Ru₃Ti₂W in Cmmm, -0.5% uniaxial strain along [100]
functional: PET-MAD-S 1.6 (machine-learned potential)
volume: 14.7 Å^3/atom

IrPtSi2 in Pmn21, -0.75% uniaxial strain along [010]
functional: PET-OMat-S (machine-learned potential)
ΔE vs. the undeformed cell: 1.097 meV/atom
σ_uniaxial (tensile > 0): -3.068 GPa

IrNiRuSi6 in Imm2
functional: DFT-PBEsol
volume: 14.3 Å^3/atom

GeO₆Si₂ in C2, +1.6% biaxial strain in the (001) plane
functional: B3LYP
calculated lowest direct band-gap energy E_dir: 7.187 eV

Al₅As₃PSb in Cm
functional: DFT-r2SCAN
formation energy per atom: -0.55 eV/atom

TiNiSi-type LaPtSn
functional: DFT-PBEsol
volume: 23.4 Å^3/atom
lab value: volume = 23.63 Å³/atom (diffraction)

ordered In₀.₅Al₀.₅N in P3m1
functional: DFT (LDA)
calculated band-gap energy: 1.14 eV
lab value: In0.5Al0.5N (alloy, wurtzite, P63mc): optical gap = 2.56 eV (film, sputtered on sapphire, degenerate n-type 10^20-10^21 cm-3, Burstein-Moss shifted)

Ba₂Cd₃Li₂Sn₃ in Cm, -2.25% biaxial strain in the (100) plane
functional: DFT-PBE
density of states within about 0.2 eV of the Fermi energy: 0.489 states/eV per atom

ordered Ga₀.₂₅Sc₀.₇₅N in I4/mmm
functional: PET-OMat-S (machine-learned potential)
energy relative to the P4/mmm ordering: 12.54 meV/atom

BaO₆SrTi₂ in Pm, at 6 GPa
functional: DFT-PBEsol
volume: 11.8 Å^3/atom

Al₃AsP₂ in P3m1, +1.5% uniaxial strain along [0001]
functional: GFN1-xTB (tight binding)
remark: without LO-TO splitting
highest Γ-point phonon frequency: 401 1/cm

CoCu in P6̄m2
functional: DFT-PBE
volume: 11.5 Å^3/atom

PbTe₃Tl₄ in I4/mcm
functional: DFT (LDA)
calculated band-gap energy: 0.00 eV
lab value: band gap = 0.19 eV (tetragonal, single crystal, ellipsometry / UV-vis diffuse reflectance)

AsBrCd₂ in P6̄m2
functional: revTPSS
remark: doubtful: it includes the strain energy of another functional's geometry
formation energy per atom: -0.21 eV/atom

Al₂Co₅Cu in P3m1
functional: DFT (LDA)
density of states within about 0.2 eV of the Fermi energy: 0.881 states/eV per atom
spin polarization P close to the Fermi level: -27.16 %
maximum spin magnetic moment on a single atom: 1.518 μB

AlGa₂O₆Sc in Cm, +1.5% biaxial strain in the (100) plane
functional: DFT (LDA)
calculated band-gap energy: 2.54 eV

GeO₈Si₂Zr in P1
functional: rigid-ion Morse (force field)
volume: 15.5 Å^3/atom

ordered MgS₀.₈₇₅Se₀.₁₂₅ in P3m1, +0.5% uniaxial strain along [0001]
functional: DFT-PBEsol
average lateral strain: -0.149 %

alpha-cristobalite-like CO₂ in P4₁2₁2
functional: DFT (LDA)
directionally averaged hole effective mass (harmonic mean): 1.403 m_e

C54 Si₂Ti in Fddd, +1.5% uniaxial strain along [010]
functional: SevenNet-0 (machine-learned potential)
ΔE vs. the undeformed cell: 1.308 meV/atom
σ_uniaxial (tensile > 0): 1.998 GPa

Cu₃ScSe₃ in R3̄, -1.5% biaxial strain in the (0001) plane
functional: DFT-PBEsol
volume: 17.5 Å^3/atom

AlGaO₆Sc₂ in P6̄m2
functional: DFT-r2SCAN
calculated lowest direct band-gap energy E_dir: 4.013 eV

luzonite-type Ga₀.₇₅In₀.₂₅N
functional: PET-MAD-S 1.6 (machine-learned potential)
volume: 12.4 Å^3/atom

CN₂Nb₃Ru in I4mm, at 4 GPa
functional: DFT-r2SCAN
volume: 11.6 Å^3/atom